Computed values

CeTiGe (#139) by DFT-r2SCAN -> magnetization M 1.01 μB/atom
BaAs2O6 (#162) by DFT-r2SCAN -> calculated lowest direct bandgap 4.51 eV
wolframite-type manganese molybdate by Boltzmann equation in r²SCAN+U (remark: without scattering by spins) -> r2SCAN+U Boltzmann-transport phonon thermal conductivity anisotropy factor (highest/lowest direction) at room temperature 2.62, lowest directional κ_L at room temperature (r2SCAN+U, phonon BTE) 2.72 W/m·K, r2SCAN+U direction-averaged lattice thermal conductivity κ_L at room temperature 4.80 W/m·K
TaMo2O6 (#136) by DFT-HSE06 (remark: without spin-orbit coupling) -> smallest HSE06 direct gap between the first and second conduction bands near the band edge (up to 5 eV) 0.62 eV
Sc2Co3Al (#166) by DFT-r2SCAN -> rigidity modulus 52 GPa, tensile modulus 137 GPa
MgCdSeS (#156) by strained cells' stresses (r²SCAN+rVV10) -> P-wave modulus (AMSET input) 78 GPa
kesterite Ag2ZnSnTe4 by DFT-HSE06 -> calculated E_gap 0.88 eV
Ca3Tl4 (#148) by linear response in r²SCAN -> e-ph coupling parameter λ from the r²SCAN meta-GGA 0.66
ferroelectric lithium tantalate (#161) by DFT-HSE06 -> volume 10.5 Å³ per atom [expt.: volume 10.56 Å³/atom (diffraction)]
Ti2S (#58) by DFT-PBEsol -> bulk modulus B 163 GPa
AgMgInTe3 (#8) by r²SCAN+rVV10 -> rigidity modulus 13 GPa, tensile modulus 35 GPa
NaInS2 (#166) by DFT-r2SCAN -> lattice contribution to the thermal conductivity along a at room temperature (Boltzmann transport, r2SCAN functional) 3.36 W/m·K, component of the lattice thermal conductivity tensor along b at room temperature (DFT-r2SCAN, BTE) 3.36 W/m·K, c-axis phonon thermal conductivity κ_ph at room temperature (Boltzmann transport equation, r²SCAN meta-GGA) 1.89 W/m·K, Λ_50 at room temperature (phonon BTE, r2SCAN) 11.9 nm, lattice contribution to the thermal conductivity at room temperature (directional average, single isotope per element, r2SCAN + BTE) 2.87 W/m·K, 4ph share of heat-carrying phonon scattering at room temperature in r2SCAN 9.5 %
Hf5Ga2C3 (#166) by DFT-r2SCAN -> unscreened plasma frequency ω_p from the r²SCAN functional 3.98 eV, 300 K resistivity of 8-nm-wide square nanowires calculated with the r²SCAN functional 26.6 μΩ-cm, ρ_ph(77 K) from Ziman's resistivity formula 3.76 μΩ-cm, Drude mean free time of electrons at room temperature from the r2SCAN functional 14.6 fs, r2SCAN relative temperature coefficient of the electron-phonon resistivity, d(ln ρ)/dT, at room temperature 0.373 % per K, ρ_max/ρ_min over crystal directions in r2SCAN 6.17
Cu2Mn3TiS8 (#166) by DFT-r2SCAN -> magnetization M 0.79 μB/atom
Bi3In5Se12 (#230) by HSE06+D3 -> ion-clamped dielectric constant 10.61, lowest Γ-point optical vibrational wavenumber -22 cm⁻¹, wavenumber of the highest vibrational mode at the Brillouin zone center with TO–LO splitting 268 cm⁻¹
bcc chromium by DFT-r2SCAN -> crystal density 6.65 g/cm^3, energy above the lowest-energy combination of other phases 0 meV atom⁻¹, E_coh 3.49 eV/atom, total DOS at the Fermi energy 0.10 per eV per atom [expt.: density 7.19 g/cm³ (at STP), cohesive energy 4.12 eV per atom (sublimation energy)]